DFT results

Y<sub>2</sub>PdAg (Fm-3m)
functional: WC
remark: without LO-TO splitting
highest zone-center phonon frequency: 166 cm⁻¹

GaAlSTeSe (P1)
functional: r2SCAN meta-GGA
longest distance from Ga to its first shell of neighbours: 2.653 Å

ZrSeS (P-4m2), -0.5% uniaxial strain parallel to [100]
functional: GFN1-xTB (tight binding)
energy relative to the unstrained cell: 0.084 meV/atom
uniaxial stress, positive in tension: -0.208 GPa

Ti<sub>5</sub>Co<sub>6</sub>Ni (Immm), +2.25% [010]/[100] shear strain
functional: r2SCAN meta-GGA
mean distance to the nearest neighbour: 2.449 Å
shortest distance from Co to its first shell of neighbours: 2.407 Å
longest distance from Co to its first shell of neighbours: 2.913 Å

Ga<sub>2</sub>PAs (P-3m1), lattice parameters set to Al<sub>2</sub>PAs values
functional: EV93
density of states within about 0.4 eV of the Fermi level: 0.323 states/eV per atom

Hf<sub>3</sub>PtS<sub>8</sub> (P-3m1)
functional: r²SCAN+D3(BJ)
hole mass (harmonic mean over directions): 1.079 m_e

MgMnSi (P4/nmm), -1.2% uniaxial strain along [001]
functional: DFT (PBEsol)
lattice constant a: 3.796 Å
lattice constant c: 6.250 Å
density: 3.958 g/cm³
mean distance to the nearest neighbour: 2.490 Å
shortest distance from Si to its first shell of neighbours: 2.360 Å
longest distance from Si to its first shell of neighbours: 2.360 Å

B3 ZnO
functional: rigid-ion Morse (force field)
volume: 11.7 Å³ per atom
measured: ZnO (P63mc): volume 11.90 Å³/atom (293 K, diffraction)

MgTaIr<sub>2</sub> (P4/mmm)
functional: DFT (PBEsol)
density: 15.80 g/cm³
mean distance to the nearest neighbour: 2.714 Å
lattice constant a: 3.214 Å
lattice constant c: 6.000 Å
mean distance from the Ir site to its 14 nearest neighbours: 2.903 Å

CaIrPb<sub>2</sub> (Cmcm), +1% biaxial strain parallel to (001)
functional: vdW-DF-cx
density of states within about 0.2 eV of the Fermi level: 0.518 states/eV per atom

TaNiGa (P-62m)
functional: TPSS
theoretical band gap: 0.00 eV

Pb3 S1 Se1 Te1 (P3m1)
functional: MACE-MPA-0 (machine-learned potential)
shear modulus (Hill average): 21.53 GPa
Young's modulus (Hill average): 55.27 GPa
Poisson's ratio (Hill average): 0.284
longitudinal speed of sound in a polycrystal: 3.042 km/s
transverse speed of sound in a polycrystal: 1.671 km/s
elastic Debye temperature: 176.8 K